DFT (PBEsol) run on ordered Ge0.5Si0.5O2 [C222_1, orthorhombic] finished: volume = 13 Å³/atom
DFT (PBEsol) run on CuW [R-3m, rhombohedral], -1.5% biaxial strain in the (0001) plane finished: volume = 14 Å³/atom
DFT-LDA run on ordered Cd0.5Zn0.5SnO2 [P4mm, tetragonal], at 3 GPa finished: volume = 14 Å³/atom
MACE-MPA-0 (machine-learned potential) run on NbO6Sr2Ti [P4/mmm, tetragonal], +1.6% uniaxial strain along [100] finished: volume = 13 Å³/atom
DFT-LDA run on AsGa6P5 [Pmm2, orthorhombic] finished: volume = 20 Å³/atom
DFT (PBE) run on GeO8Si2W [P3m1, trigonal] finished: volume = 21 Å³/atom
PET-OMat-S (machine-learned potential) run on MnB2 [P6/mmm], +0.75% biaxial strain in the (0001) plane finished: volume = 8 Å³/atom; vs measured: unstrained MnB2 (P6/mmm): volume = 7.92 Å³/atom (diffraction)
DFT (PBEsol) run on ZrTi3O8 [Cm], +1% biaxial strain in the (010) plane finished: volume = 12 Å³/atom
SevenNet-l3i5 (machine-learned potential) run on CoMgO2 [R-3m, rhombohedral], at 6 GPa finished: volume = 9 Å³/atom
MACE-MPA-0 (machine-learned potential) run on ordered Ga0.75Al0.25P0.75As0.25 [Cm, monoclinic] finished: volume = 21 Å³/atom
DFT (PBE) run on AlGaNP [Pmm2, orthorhombic], -1% biaxial strain in the (010) plane finished: volume = 15 Å³/atom
PET-OMat-S (machine-learned potential) run on SnWO5 [Pm] finished: volume = 14 Å³/atom